First-principles data

| crystal | symmetry | system | method | remark | result | experiment |
|---|---|---|---|---|---|---|
| As2 Be2 Ca1(11-20) slab | P-3m1, trigonal | 7.6 Å thick | PET-OMat-S+D3(BJ) (machine-learned potential) | - | surface energy 0.98 J/m2 | - |
| NaLiZrMoO6 | R3 | - | MACE-MPA-0 (machine-learned potential) | - | elastic Debye temperature 493.7 K | - |
| Ge1 S2 | P42/nmc, tetragonal | ultrathin sheet, layer count 2 | HSE06@PBE | - | electron affinity 3.99 eV | - |
| Nb1 Sb1 Ta2 | Ama2, orthorhombic | - | MACE-MPA-0 (machine-learned potential) | - | shear modulus (Hill average) 83.62 GPa; Young's modulus (Hill average) 224.8 GPa; highest zone-centre vibration of the computed cell 208.0 cm⁻¹; energy of mixing from Nb3Sb and Ta3Sb in the Pm-3n structure -3.019 meV/atom; Poisson's ratio (Hill average) 0.344; longitudinal speed of sound in a polycrystal 5.232 km/s | - |
| Cu3Au-type PtNi3(111) slab | - | 6.3 Å thick | DFT-PBE | - | theoretical band gap 0.00 eV | - |
| Al1 Ga1 N4 Sc2 | Cm, monoclinic | - | DFT-PBE | - | density 4.847 g/cm³; mean distance to the nearest neighbour 2.121 Å; lattice constant a 10.21 Å; lattice constant b 3.081 Å; lattice constant c 5.353 Å; β of the conventional cell 99.17 ° | - |
| Hf1 S1 Se3 Ta1 | Cm, monoclinic | ultrathin sheet, layer count 2 | PBE+D3(BJ) | - | density of states within about 0.2 eV of the Fermi level 0.344 states/eV per atom | - |
| HfPdSi | Pnma | (001) surface, 15.2 Å film | DFT-PBE | - | work function 3.84 eV | - |
| Pt3Pd2 | C2/m | - | vdW-DF-C09 | - | density of states within about 0.2 eV of the Fermi level 1.779 states/eV per atom | - |
| RuTeSe | Pmn21 | (010) surface, 18.5 Å film | r2SCAN+rVV10 | - | electron affinity 4.60 eV | - |
| Ga1 In1 S2 | R3m, rhombohedral | ultrathin sheet, layer count 4 | PBE+D4 | - | theoretical smallest direct gap 0.923 eV | - |
| Nb1 O6 Sr2 Ti1 | I4/m, tetragonal | - | DFT-r2SCAN | - | lattice constant a 5.612 Å; lattice constant c 7.974 Å | - |
| Ge1 Pt1 S2 Se2 | P2/m, monoclinic | ultrathin sheet, layer count 2 | rVV10 | - | electron affinity 4.96 eV | - |
| Co2 Fe2 Mn1(001) slab | C2/m, monoclinic | 9.1 Å thick | DFT-PBE | - | net moment 2.32 μB/atom | - |
| Cd1 Cl6 Hf1 | R3, rhombohedral | ultrathin sheet, 1-layer slab | DFT (LDA) | doubtful: it includes the strain energy of another functional's geometry | energy of formation -1.70 eV/atom | - |
| FeCoNi2B4 | Pm | Al substituting for Fe, 1 in 4 | DFT-r2SCAN | - | substitution energy 0.99 eV | - |
| C3 Hf2 N3 Ti4 | C2, monoclinic | neutral V_{Ti} center (site 1 of 2), 36-atom host supercell, chemical potentials taken from the elemental phases | PET-MAD-S 1.6 (machine-learned potential) | - | defect formation energy 5.64 eV | - |
| C2 Nb1 Si1 | P63mc, hexagonal | neutral Si_{C} center (next to 1 Nb and 3 Si), 32 atoms per supercell | DFT (LDA) | - | mean outward shift of the defect site's first shell of neighbours 0.301 Å; largest shift of a host atom 0.653 Å | - |
| Ge3 Si1 | P-4m2, tetragonal | - | DFT-PBEsol | - | shear modulus (Hill average) 52.43 GPa; Young's modulus (Hill average) 127.7 GPa; energy of mixing from Si and Ge in the Fd-3m structure 14.93 meV/atom; Poisson's ratio (Hill average) 0.218; longitudinal speed of sound in a polycrystal 5.619 km/s; transverse speed of sound in a polycrystal 3.375 km/s | - |
| α-TiCl3 | - | ultrathin sheet, layer count 2 | rev-vdW-DF2 | - | work function 5.38 eV | - |
| Ge2 Ni1 Pt1(100) slab | Pmn21, orthorhombic | 3.6 Å thick | DFT (LDA) | - | mean distance to the nearest neighbour 2.433 Å; distance between the film's outermost nuclei 2.737 Å; shortest distance between two atoms 2.433 Å | - |
| tetragonal CsHF2 | I4/mcm | neutral Cs vacancy, 32-atom cell | PBEsol+D3 | - | net spin moment of the cell 0.913 μB; largest spin moment on one atom 0.051 μB | - |
| GeCSi6 | Cm | - | DFT (LDA) | - | density of states within about 0.4 eV of the Fermi level 0.103 states/eV per atom; energy of mixing from GeSi3 and CSi3 in the Cm structure 126.8 meV/atom | - |
| As1 Ga5 P4 | Imm2, orthorhombic | - | DFT-PBE | - | volume 21.4 Å³/atom | - |
| cubic K2SiF6 | Fm-3m, cubic | - | HSE06@PBE | - | theoretical band gap 9.90 eV | optical gap = 9.6 eV (powder, 7.3 K, exciton peak in synchrotron VUV luminescence excitation spectrum) |
| 2H-WTe2 | P63/mmc | sheet, 1 layer | rev-vdW-DF2 | - | ionization energy 4.92 eV | - |
| O2 Si1(100) slab | I41/amd, tetragonal | 3.5 Å thick | PBE0@PBE | - | ionization energy 9.88 eV | O2 Si1 (amorphous): ionisation energy = 9.4 eV |
| C2 Hf1 Nb1 | P-6m2, hexagonal | - | PET-MAD-S 1.6 (machine-learned potential) | - | shear modulus (Hill average) 127.5 GPa; Young's modulus (Hill average) 322.4 GPa; elastic constant C11 420.1 GPa; elastic constant C12 124.3 GPa; elastic constant C13 161.0 GPa; elastic constant C33 324.0 GPa | - |
| CdPSe3 | R-3 | S substituting for P, 25% S | DFT-HSE06 | doubtful: the run may have ended in a false, metastable or unconverged electronic or spin state | theoretical widest gap near the Fermi level 0.515 eV; theoretical gap between filled and empty levels 0.000 eV; net spin moment of the cell 0.500 μB; largest spin moment on one atom 0.096 μB | undoped CdPSe3 (rhombohedral, R-3): band gap = 2.28 eV |
| Ag1 Li2 P1 | P63/mmc, hexagonal | Cd_{Li} center, doped with 25% cadmium | DFT-PBEsol | - | density of states within about 0.4 eV of the Fermi level 0.204 states/eV per atom | - |
| tetragonal HfO2(100) slab | - | 10.8 Å thick | DFT-PBEsol | - | electron affinity 2.14 eV | HfO2 (phase not stated): electron affinity = 2.5 eV |
| Ni3 Pt1 Si4 | Pm, monoclinic | Co_{Ni} center (site 2 of 3), 1-in-12 replacement | r2SCAN+rVV10 | - | density of states within about 0.4 eV of the Fermi level 0.265 states/eV per atom | - |